Simulation summary

C₁₀H₆S₂ (space group P-1), at 1.5 GPa by HSE06+D3 → cell length a 5.621 Å, unit-cell parameter b 7.366 Å, cell parameter along the c axis 9.361 Å, crystal density 1.677 g/cm^3, average distance from each atom to its closest neighbor 1.218 Å, d_min(S–first shell) 1.715 Å
C₁₈H₄F₄N₄S₄ (space group P-1) by HSE06+D3 → cell length a 4.080 Å, unit-cell parameter b 6.652 Å, cell parameter along the c axis 16.27 Å, crystal density 1.869 g/cm^3, average distance from each atom to its closest neighbor 1.318 Å, d_min(H–first shell) 1.081 Å; vs experiment: a = 3.855, b = 6.64, c = 16.61 Å (single crystal, single-crystal X-ray diffraction, on the paper's own axes)
C₄N₅S₃ (space group P-1), -1% [010] uniaxial strain by r²SCAN+D3(BJ) → cell length a 4.173 Å, unit-cell parameter b 8.321 Å, cell parameter along the c axis 9.896 Å, crystal density 2.204 g/cm^3, average distance from each atom to its closest neighbor 1.427 Å, d_min(S–first shell) 1.620 Å; vs experiment: C4N5S3 (P-1): a = 4.446, b = 8.407, c = 9.671 Å (single crystal, 293 K, single-crystal X-ray diffraction, on the paper's own axes)
S (space group P3₂21), at 1 GPa by HSE06+D3 → cell length a 7.601 Å, cell parameter along the c axis 4.307 Å, crystal density 2.223 g/cm^3, average distance from each atom to its closest neighbor 2.038 Å, d_min(S–first shell) 2.036 Å, longest center-to-vertex distance in the S coordination polyhedron 2.043 Å; vs experiment: S (rhombic α, Fddd) at ambient pressure: density 2.07 g/cm³ (293 K)
CeCuHf₂N₄ (space group Cmcm), +1.6% (001) biaxial strain by PBEsol → cell length a 3.291 Å, unit-cell parameter b 10.92 Å, cell parameter along the c axis 10.90 Å, crystal density 10.45 g/cm^3, average distance from each atom to its closest neighbor 2.086 Å, d_min(Hf–first shell) 2.098 Å
Cd₆S₂SeTe₃ (space group P3m1) by r2SCAN → cell length a 4.426 Å, cell parameter along the c axis 21.76 Å, crystal density 5.399 g/cm^3, average distance from each atom to its closest neighbor 2.652 Å
Fe₂Co₄Pd (space group R3m) by PBEsol → cell length a 2.551 Å, cell parameter along the c axis 42.43 Å, crystal density 9.457 g/cm^3, average distance from each atom to its closest neighbor 2.448 Å
Ga₆AlAsSb₆ (space group R3m), -1% (0001) biaxial strain by r2SCAN → cell length a 4.258 Å, cell parameter along the c axis 74.02 Å, crystal density 5.362 g/cm^3, average distance from each atom to its closest neighbor 2.598 Å, d_min(As–first shell) 2.460 Å, longest center-to-vertex distance in the As coordination polyhedron 2.564 Å
PtF4 (space group I41md), -0.75% uniaxial strain along [110] by PBEsol → cell length a 6.649 Å, cell parameter along the c axis 5.823 Å, crystal density 6.995 g/cm^3, average distance from each atom to its closest neighbor 1.909 Å, d_min(F–first shell) 1.869 Å, longest center-to-vertex distance in the F coordination polyhedron 2.039 Å; vs experiment: unstrained PtF4 (Fdd2): density 7.08 g/cm³
Co₅PdNi₂ (space group R3m), at 5 GPa by PBEsol → cell length a 2.493 Å, cell parameter along the c axis 48.30 Å, crystal density 9.938 g/cm^3, average distance from each atom to its closest neighbor 2.433 Å, d_min(Co–first shell) 2.409 Å, longest center-to-vertex distance in the Co coordination polyhedron 2.612 Å
MoPt₃Cu₂ (space group P4/mmm), +1% (001) biaxial strain by r2SCAN → cell length a 2.796 Å, cell parameter along the c axis 10.85 Å, crystal density 15.83 g/cm^3, average distance from each atom to its closest neighbor 2.659 Å, d_min(Cu–first shell) 2.616 Å, longest center-to-vertex distance in the Cu coordination polyhedron 2.796 Å
BeHgC2N4 (space group C222) by r2SCAN → cell length a 4.745 Å, unit-cell parameter b 8.936 Å, cell parameter along the c axis 4.946 Å, crystal density 4.587 g/cm^3, average distance from each atom to its closest neighbor 1.421 Å